Compound	Symmetry	System	Theory	Remark	Result	experiment
Pb6SSe3Te2	Pm	+1.5% uniaxial strain along [001]	PET-OMat-S (machine-learned potential)	-	cell volume per atom 31.4 A^3/atom	-
rock-salt EuS	-	-1.6% uniaxial deformation along [111]	GGA-PBEsol	doubtful	density of states within about 0.2 eV of the Fermi energy 0.715 states/eV per atom; spin polarization near the Fermi level 82.16 %	-
WS3	P4/nmm	-	GGA-PBEsol	-	cell volume per atom 29.2 A^3/atom	-
TaZrSi2	Pmm2	-	GGA-PBE	-	density of states within about 0.2 eV of the Fermi energy 0.533 states/eV per atom; average v_F 5.701 10⁵ m/s	-
cubic perovskite MoPbO3	-	-	rev-vdW-DF2	-	cell volume per atom 12.8 A^3/atom	-
Mn2NCl	P3m1	-	RPBE	-	total magnetic moment per atom 0.84 Bohr magnetons per atom	-
In2PtLi	Fm-3m	-	PET-OMat-S (machine-learned potential)	-	cell volume per atom 18.0 A^3/atom	-
Sc2FeAlO6	C2/m	-	GGA-PBE	doubtful	total magnetic moment per atom 0.23 Bohr magnetons per atom	-
CaLiF3	Pm-3m	-	GGA-PBE	without LO-TO splitting	highest Γ-point phonon frequency 535 cm⁻¹	-
TaSi3Ge4	P-43m	-	LDA	-	cell volume per atom 22.0 A^3/atom	-
Mn2HfTiO6	R3	+1% biaxial strain in the (0001) plane, other dimensions held	GGA-PBEsol	-	total magnetic moment per atom 0.00 Bohr magnetons per atom	-
Cs2Pb2Cl3Br3	P-4m2	+1% biaxial strain in the (001) plane	GGA-PBEsol	-	computed min. direct gap 1.873 eV	unstrained CsPbBr1.5Cl1.5 (alloy, Pnma): band gap 2.6 eV (diffuse reflectance)
WMo3Se8	Pmm2	(010)-plane biaxial strain: -0.75%	PBE0	-	computed min. direct gap 2.263 eV	-
SnZr3S8	-	freestanding sheet	GGA-PBE	-	average in-plane Young's modulus of the sheet 59.62 N/m	-
NbTi2YO8	I-4	fixed YSi2NbO8 cell	r²SCAN	-	computed energy gap 3.11 eV	-
GeZr3O8	I4/mmm	-	GGA-PBE	-	density ρ 6.077 g cm⁻³; mean NN distance 2.158 Å; length of lattice vector a 5.063 Å; lattice parameter c 10.11 Å; ⟨d_NN⟩ (Ge site, 8-fold coordination) 2.142 Å	-
WSeTe	-	freestanding sheet, both in-plane lattice constants changed by +1.6%	Stillinger-Weber (force field)	-	frequency of the lowest Γ-point optical mode (negative values denote imaginary frequencies) 130.3 cm⁻¹	-
GeSi3	Cm	-1% uniaxial strain along [001]	GGA-PBE	-	m_e* 0.26 m0	-
PbSnSi	Cm	-	GGA-PBE	-	K_0 39 GPa	-
Ca2Li2SbAs	Pmm2	-2.4% uniaxial deformation along [100]	PET-MAD-S 1.6 (machine-learned potential)	-	cell volume per atom 23.0 A^3/atom	-
Zr3HfO8	P-4m2	+1.5% biaxial strain in the (001) plane	GGA-PBEsol	-	length of lattice vector a 3.632 Å; lattice parameter c 10.27 Å; density ρ 7.113 g cm⁻³; mean NN distance 2.086 Å; min. O–1NN distance 2.078 Å; longest O–neighbour distance in the first coordination sphere 2.089 Å	-
PNb2VO10	Pm	-	HSE	-	computed energy gap 2.17 eV	-
WTe2	-	freestanding sheet	r²SCAN	-	frequency of the lowest Γ-point optical mode (negative values denote imaginary frequencies) 121.9 cm⁻¹	-
Co2FeWP2	Pmc21	(001) biaxial strain, ε_∥ = -4.5%, ε_⊥ = 0	GGA-PBE	-	total magnetic moment per atom 0.41 Bohr magnetons per atom	-
NbTiCP	R3m	-	GGA-PBEsol	-	density ρ 5.917 g cm⁻³; mean NN distance 2.263 Å; length of lattice vector a 3.222 Å; lattice parameter c 17.21 Å; ⟨d_NN⟩ (P site, 6-fold coordination) 2.538 Å	-
Cd5STe4	R3m	-0.8% uniaxial strain along [11-20]	GGA-PBEsol	-	strain-induced change in total energy 0.320 meV per atom; uniaxial normal stress (compression negative) -0.328 GPa	-
Ruddlesden-Popper Ba2SnO4	I4/mmm	-3.6% biaxial strain in the (001) plane, other dimensions held	GLLB-SC	-	computed energy gap 5.47 eV	-
CsCl-type CdNd	-	(110)-plane biaxial strain: +2%	GGA-PBEsol	-	total magnetic moment per atom 1.90 Bohr magnetons per atom	-
γ-CuBr	F-43m	(001)-plane biaxial strain: +2%	rev-vdW-DF2	-	strain-induced change in total energy 1.513 meV per atom; mean in-plane stress σ_∥ (positive = tensile) 0.538 GPa	-
TiWCN	R3m	-	r²SCAN	-	cell volume per atom 10.1 A^3/atom	-
BiLi2SbO4	Pmma	-	GGA-PBE	-	formation energy per atom -1.45 eV/atom	-
Ba2InTaO6	P4/mmm	-	PET-OMAD-S (machine-learned potential)	-	elastic stiffness coefficient c44 71.43 GPa	-